DFT results

Ca3Se2S (Immm, no. 71) by r²SCAN+rVV10 (remark: without LO-TO splitting) => ω_max(Γ) 235 cm-1
K6MnS4 (P6_3mc, no. 186) by r²SCAN+rVV10 (remark: without LO-TO splitting) => ω_max(Γ) 269 cm-1
Al2Si2O5(OH)4 (Cc, no. 9) by r²SCAN+rVV10 (remark: without LO-TO splitting) => ω_max(Γ) 3867 cm-1 [lab value: Al2Si2O5(OH)4 (P1): highest zone-centre phonon 3684 cm⁻¹ (powder, Raman)]
Ca2LaTaO6 (Pc, no. 7) by DFT-r2SCAN (remark: without LO-TO splitting) => ω_max(Γ) 754 cm-1
AgGaGeSe4 (I-4, no. 82) by r²SCAN+rVV10 (remark: without LO-TO splitting) => ω_max(Γ) 280 cm-1
(NH4)2B12H12 (Fm-3) by r²SCAN+rVV10 (remark: has imaginary modes; without LO-TO splitting) => ω_max(Γ) 3405 cm-1
KNF6 (R-3m, no. 166) by DFT-r2SCAN (remark: has imaginary modes; without LO-TO splitting) => ω_max(Γ) 707 cm-1
Ag(O2)F (C222_1, no. 20) by DFT-r2SCAN (remark: without LO-TO splitting) => ω_max(Γ) 1413 cm-1
UVSe3 (Pnma, no. 62) by DFT-r2SCAN (remark: without LO-TO splitting) => ω_max(Γ) 249 cm-1
La7ScAl8O24 (Pm-3m, no. 221) by DFT-r2SCAN (remark: has imaginary modes; without LO-TO splitting) => ω_max(Γ) 813 cm-1
Zr2O(AsO4)2 (Cmce, no. 64) by DFT-r2SCAN (remark: without LO-TO splitting) => ω_max(Γ) 1047 cm-1
Ba6Bi3As (P2_1/c, no. 14) by r²SCAN+rVV10 (remark: has imaginary modes; without LO-TO splitting) => ω_max(Γ) 148 cm-1